DFT results

Crystal  Symmetry  Case  Method  Remark  Result  experiment
Co2TiAl4  Cm  -  DFT-LDA  -  volume 12.8 Å³/atom  -
Cd1 O4 Zn3  Amm2  in the unit cell of MgZn3O4  DFT (PBEsol)  -  mh* (harmonic average over directions) 0.223 m0  -
Cu1 Ga1 O2  R3m  -  PBE+D3(BJ)  -  density of states within about 0.2 eV of the Fermi energy 0.380 states/eV per atom; Fermi-surface average of vF 1.703 10⁵ m/s  -
ZrNbSiGe  Pmm2  at 6 GPa  DFT-LDA  -  lattice parameter a 3.696 Å; unit-cell edge length b 7.420 Å; c 4.716 Å; ρ 7.315 g/cm3; mean nearest-neighbor separation 2.614 Å; shortest Ge nearest-neighbour distance 2.604 Å  -
C3 Ge2 Si5  I-4m2  +3% isotropic strain within the (001) plane  DFT (r2SCAN)  -  density of states within about 0.2 eV of the Fermi energy 0.061 states/eV per atom; energy difference ΔE with respect to the unstrained lattice 14.68 meV atom⁻¹; average in-plane stress (tensile positive) 5.925 GPa  -
Mg1 S1 Se1 Zn1  P3m1  -  DFT (PBE)  -  mh* (harmonic average over directions) 0.462 m0  -
tetragonal perovskite SrRuO3  I4/mcm  +2.25% isotropic strain within the (001) plane  DFT (PBEsol)  -  net magnetization 0.13 Bohr magnetons per atom  unstrained SrRuO3 (orthorhombic distorted perovskite (GdFeO3 type), Pnma): saturation moment per atom = 0.28 μB (high-field magnetization)
Al1 B2 P2 Sb1  P3m1  -  DFT (r2SCAN)  -  volume 16.8 Å³/atom  -
HfZr2CN2  P3m1  at 8 GPa  DFT (PBE)  -  dilatation ΔV/V -3.014 %  -
wurtzite InSb  -  pressurized to 0.5 GPa  DFT (PBE)  doubtful  Hill shear modulus 17.40 GPa; polycrystalline Young's modulus (Hill) 45.43 GPa; C11 63.03 GPa; C12 32.23 GPa; C13 20.34 GPa; C33 78.98 GPa  InSb (zincblende, F-43m) at ambient pressure: shear modulus = 24.2 GPa (isotropic polycrystal average), Young's modulus = 61.9 GPa (isotropic polycrystal average)
Cl2 Se1 Sr2  Ibam  in the unit cell of Sr2SCl2  DFT (PBE)  -  mean nearest-neighbor separation 2.904 Å; average nearest-neighbor distance at the 4-coordinate Se site 2.935 Å  -
Co2 Ni3 Si10  I4/mmm  -4.5% isotropic strain within the (001) plane  PET-OMat-S (machine-learned potential)  -  energy difference ΔE with respect to the unstrained lattice 29.62 meV atom⁻¹; average in-plane stress (tensile positive) -8.624 GPa  -